Simulation summary

Within HSE, PbAl2O4 (space group Ama2) is found to have an average volume per atom of 14.3 A^3/atom. Measurements on PbAl2O4 (Ama2) find a volume of 14.14 Å³/atom (diffraction).
Within r²SCAN, a CsSbF₄(1 0 0) slab (space group C2, monoclinic) (7.5 Å thick film) is found to have a surface formation energy of 0.12 J m-2.